We ran revTPSS on HfTa2C3 in P-3m1 and found that its mean atomic volume is 11 Å³/atom.

When In₂GaP₃ in Imm2 (uniaxially strained by -1.6% along [010]) is calculated with GGA-PBEsol, the largest In–ligand distance in the first coordination shell is 2.536 angstrom and the average strain perpendicular to the loading direction is 0.420 %.

We ran HSE06 on cubic lanthanum aluminate (at p = 9 GPa) and found that its calculated E_g^dir is 5.113 eV. In experiments on LaAlO3 (R-3c) at ambient pressure, the band gap is 5.6 eV (single crystal, optical measurement).

When SnGeSi6 in Cm (Cm order with 67% unlike pairs) is calculated with MS2 (remark: doubtful: it includes the strain energy of another functional's geometry), the energy difference ΔE with respect to the P4̄2m ordered configuration is -6.480 meV atom⁻¹.

We ran MACE-MPA-0 (machine-learned potential) on Ni₃PdSi₄ in Pm (+2.4% strain along [010], no Poisson relaxation) and found that its total energy per atom referenced to zero strain is 3.649 meV atom⁻¹ and its stress along the uniaxial loading direction (positive for tension) is 3.702 GPa.

We ran GGA-PBEsol on Al₄HfZrC₅ in R3m ((0001)-plane biaxial strain: -1.2%) and found that its mean atomic volume is 12 Å³/atom.

We ran PBE+D3 on S in P3121 (at 1.5 GPa) and found that its mean atomic volume is 23 Å³/atom. In the lab, S (Fddd) at ambient pressure shows a volume of 26.15 Å³/atom (293 K, diffraction).

We ran GGA-PBE on MgZnTi₂O₆ in R3 ((0001)-plane biaxial strain: -0.5%) and found that its lattice strain perpendicular to the (0001) planes is 0.368 %.

When Ga₂AlN₃ in P3m1 (ordered, space group P3m1, 17% unlike pairs) is calculated with HSEsol, the calculated E_gap is 3.7 eV. Experiment gives Ga2AlN3 (alloy, P63mc) a band gap of 4.09 eV (film, photoluminescence peak).

When InAgO in P4/mmm (using the InNaO cell parameters) is calculated with GGA-PBE, the density of electronic states g(E) within roughly 0.2 eV on either side of the Fermi level is 0.202 states/eV per atom and the average Fermi velocity is 5.866 10⁵ m/s.

We ran r²SCAN on PtNi3Si4 in Pm (+3% uniaxial strain along [010], other dimensions held) and found that its density of electronic states g(E) within roughly 0.2 eV on either side of the Fermi level is 0.278 states/eV per atom.

We ran r²SCAN+rVV10 on VSi₃ in Pm3̄n and found that its density of electronic states g(E) within roughly 0.2 eV on either side of the Fermi level is 0.441 states/eV per atom, its spin polarisation near the Fermi level is -64.90 % and its maximum spin magnetic moment on a single atom is 1.275 Bohr magnetons.

When CoNiO₂ in P2/m ((001)-plane biaxial strain: -1.2%) is calculated with LDA, the largest Co–ligand distance in the first coordination shell is 2.071 angstrom and the lattice strain perpendicular to the (001) planes is 1.101 %.

When lead zirconate (PbZrO₃) in P4mm is calculated with LDA (remark: without LO-TO splitting), the ω_max(Γ) is 579 cm^-1.

When a sheet of Al2SeS is calculated with MACE-MPA-0 (machine-learned potential), the minimum optical phonon frequency ω_min at the Γ point (imaginary modes negative) is 106.7 cm^-1.

When Rb₂ZrClI₅ in I4mm (at p = 2 GPa) is calculated with GGA-PBE, the mean atomic volume is 38 Å³/atom.